Q: What does PBEsol give for Ti6C3N2 (#12)?
A: The formation energy is -1.35 eV/atom.

Q: What does LAK give for Ti6Al2C (#225) (remark: doubtful: it includes the strain energy of another functional's geometry)?
A: The formation energy is -0.43 eV/atom.

Task: estimate the r2SCAN+SOC result for Y3PdIn5 (#189).
Answer: formation energy -0.74 eV/atom

Q: What does r2SCAN+rVV10 give for ordered Hf0.5Ti0.5Te2 (#10)?
A: The formation energy is -0.90 eV/atom.

Task: estimate the PET-MAD-S 1.6 (machine-learned potential) result for ordered InP0.5As0.5 (#156).
Answer: formation energy -0.04 eV/atom

Task: estimate the LDA result for stannite-type AZTS.
Answer: formation energy -0.43 eV/atom

Q: What does HSE06 give for ZrNi2In3 (#191) (remark: doubtful: it includes the strain energy of another functional's geometry)?
A: The formation energy is -0.10 eV/atom.

Task: estimate the r2SCAN result for HfTa2CrC3 (#160).
Answer: formation energy -0.60 eV/atom

Task: estimate the PET-OMat-S (machine-learned potential) result for Cd4SnS5 (#166).
Answer: formation energy -0.49 eV/atom

Q: What does r2SCAN give for TaAg5 (C2/m)?
A: The formation energy is 0.23 eV/atom.

Q: What does r2SCAN give for Sr2IrGe (#160)?
A: The formation energy is -0.55 eV/atom.

Q: What does HSE06 give for InSnSb (#8) (remark: doubtful: it includes the strain energy of another functional's geometry)?
A: The formation energy is 0.03 eV/atom.

Q: What does r2SCAN+D3(BJ)+SOC give for Mg4Pd3Cu (#65) (remark: doubtful: it includes the strain energy of another functional's geometry)?
A: The formation energy is -0.56 eV/atom.

Q: What does MACE-MPA-0 (machine-learned potential) give for PbGeSi4N8 (#6)?
A: The formation energy is -0.52 eV/atom.

Q: What does PBEsol give for C12H10Br2CdN2O4 (#2) (remark: doubtful: it includes the strain energy of another functional's geometry)?
A: The formation energy is -0.41 eV/atom.

Q: What does LDA give for Zr2Cd3Ga (#69) (remark: doubtful: it includes the strain energy of another functional's geometry)?
A: The formation energy is -0.23 eV/atom.

Q: What does optPBE-vdW give for Mg3Pt2In2 (#166)?
A: The formation energy is -0.56 eV/atom.

Task: estimate the r2SCAN+rVV10 result for Sn2PtSe6 (#164).
Answer: formation energy -0.44 eV/atom

Task: estimate the PBEsol result for ZnScBi (#129).
Answer: formation energy -0.35 eV/atom

Task: estimate the PBEsol result for Pb4PtSe2Te3 (#107).
Answer: formation energy -0.28 eV/atom

Q: What does r2SCAN give for Cu2SiSe3 (#8) (Cm-ordered)?
A: The formation energy is -0.26 eV/atom.

Q: What does HSE06 give for MnFeCo20Ni2 (#38) (remark: doubtful: it includes the strain energy of another functional's geometry)?
A: The formation energy is 0.05 eV/atom.

Task: estimate the PET-OMat-S (machine-learned potential) result for MnSTe (#216).
Answer: formation energy -0.49 eV/atom

Q: What does TPSS give for Li5IrO4 (#12) (remark: doubtful: it includes the strain energy of another functional's geometry)?
A: The formation energy is -1.57 eV/atom.

Task: estimate the PBEsol result for LaAuO2 (#58).
Answer: formation energy -2.12 eV/atom

Q: What does r2SCAN give for CaZn5Se6 (C2/m)?
A: The formation energy is -0.81 eV/atom.

Task: estimate the r2SCAN result for LaAlTa2O8 (I-4).
Answer: formation energy -3.21 eV/atom

Q: What does MACE-MPA-0 (machine-learned potential) give for CdGeBi2 (#122)?
A: The formation energy is 0.16 eV/atom.

Task: estimate the r2SCAN result for dinickel nitride (#136).
Answer: formation energy 0.18 eV/atom

Q: What does HSE06 give for Ga6NP4As (#156)?
A: The formation energy is -0.36 eV/atom.

Task: estimate the r2SCAN result for ScCrFe2C (#123) (remark: doubtful).
Answer: formation energy 0.02 eV/atom

As measured, IrGe (Pnma) has a formation enthalpy of -66.2 kJ/mol (by direct synthesis calorimetry).
Q: What does PBEsol give for IrGe (#14)?
A: The formation energy is -0.26 eV/atom.